Computed values

- Y-Ag compound YAg₂ (I4/mmm), shear strain of +1.5% between the [110] and [001] directions: MACE-MPA-0 (machine-learned potential) minimum optical phonon frequency ω_min at the Γ point (imaginary modes negative) 95.19 cm^-1
- InNbO4 (Cmmm): CHGNet 0.3.0 (machine-learned potential) volume per atom 12.8 Å³ per atom; vs experiment: InNbO4 (P2/c): volume 11.96 Å³/atom (diffraction)
- manganese bismuth sulfide (MnBi₂S₄) (R3̄m): MACE-MPA-0 (machine-learned potential) (remark: doubtful: it includes the strain energy of another functional's geometry) formation enthalpy -0.39 eV atom⁻¹
- InBSb₂ (P3m1): LDA density of states within about 0.2 eV of the Fermi energy 0.238 states/eV per atom, average Fermi velocity 4.482 10⁵ m/s
- PbSi5N8 (Pm): HSE06@PBE computed energy gap 2.91 eV
- In₂Ga₂P₃Sb (Amm2), -2.4% [100] uniaxial strain: PBE a-axis lattice constant 4.082 Å, unit cell dimension b 8.326 Å, cell length c 12.04 Å, D_calc 4.739 g/cm^3, mean nearest-neighbour distance 2.483 Å, minimum first-shell distance around P 2.405 Å
- magnesium tin selenide (MgSnSe₂) (P4/mmm): MACE-MPA-0 (machine-learned potential) formation enthalpy -0.76 eV atom⁻¹
- BiInSb₂Te₆ (Cm): PBE+D3(BJ) a-axis lattice constant 20.09 Å, unit cell dimension b 4.310 Å, cell length c 7.384 Å, D_calc 6.984 g/cm^3, mean nearest-neighbour distance 3.004 Å, lattice angle β of the conventional cell 97.51 degrees